Li3PS4 (space group I-42m) by HISS => theoretical smallest direct gap 4.568 eV
InB2As2Sb (space group Imm2) by PBEsol => bulk modulus 90 GPa
CsFeF6 (cesium iron fluoride) (space group R-3m) by WC => energy of formation -2.3 eV/atom
tetragonal SrNbO3 by AM05 => density of states within about 0.4 eV of the Fermi level 0.257 states/eV per atom
ordered Sn0.5Ge0.5Se0.5S0.25Te0.25 (space group Pm) by LDA (remark: doubtful: it includes the strain energy of another functional's geometry) => energy of formation -0.3 eV/atom
intermetallic MnRh (space group Pm-3m), +1.6% biaxial strain parallel to (110) by r²SCAN => net moment 2.1 μB/atom
ordered CdGe0.5Si0.5As2 (space group I-4), pressurized to 1.5 GPa by HSE06 => theoretical band gap 1.1 eV
M'-GdTaO4 by r2SCANh => net moment 1.2 μB/atom; vs expt.: GdTaO4 (C2/c): saturation moment per atom 1.147 μB (powder, saturating magnetisation at 2 K and 9 T)
Tl2HgSiSe4 (space group I-42m), (100)-plane biaxial strain: +3%, cell clamped out of plane by HSE06 => theoretical band gap 1.6 eV
CdGaAsSe (space group R3m), same cell size and shape as CdInAsSe by PBEsol => lowest optical phonon at the zone centre (negative if imaginary) 49.59 cm⁻¹
Sc2ZrN3 (scandium zirconium nitride) (space group P-3m1) by PBEsol => lowest optical phonon at the zone centre (negative if imaginary) 165.6 cm⁻¹, resistivity from phonons at 300 K (in the basal plane) 13.47 μΩ cm, resistivity from phonons at 300 K (along c) 24.58 μΩ cm, electron-phonon coupling constant λ 0.367, electrons' mean free path at 300 K 10.58 nm
H2InI2Br3 (space group P1) by HSE06+D3(BJ) => energy of formation -0.7 eV/atom
Ba2CuO3 (barium copper oxide) (space group Immm) by r2SCAN+rVV10 => theoretical band gap 0.0 eV
Nb8Ta3W (space group C2/m) by r²SCAN => bulk modulus 190 GPa
intermetallic Ni3InSn2 (space group P6/mmm) by SG4 => elastic constant C33 251.4 GPa, elastic constant C44 57.27 GPa, Poisson's ratio (Hill average) 0.299, longitudinal speed of sound in a polycrystal 4.884 km/s, transverse speed of sound in a polycrystal 2.614 km/s, elastic Debye temperature 339.5 K
intermetallic Nb2Pt3 (space group I4/mmm) by HSE06 => lowest optical phonon at the zone centre (negative if imaginary) 34.06 cm⁻¹
Mo2CP (space group P63/mmc) by r²SCAN => energy of formation -0.2 eV/atom
Ba3Li2Zn (space group P4/mmm) by AM05 => energy of formation 0.0 eV/atom
intermetallic Ba2CoGa (space group R3m), +1% [11-20] uniaxial strain by rev-vdW-DF2 (remark: doubtful: the differences between the cells may be largely numerical noise or rounding; without LO-TO splitting) => top optical phonon 193 cm-1
antiperovskite Sr3NSb (space group Pm-3m), -2% biaxial strain in the (001) plane by GAM => volume 29 Å³/atom
intermetallic TiZnBi (space group I4/mmm) by PBEsol => energy of formation -0.2 eV/atom
Al2SSe2 (space group Cc) by HSE06 => theoretical smallest direct gap 3.697 eV
CaZrP2O8 (space group P-3m1) by r²SCAN (remark: without LO-TO splitting) => top optical phonon 1217 cm-1
GaAl3P3N (space group Pmm2) by GFN1-xTB (tight binding) => volume 19 Å³/atom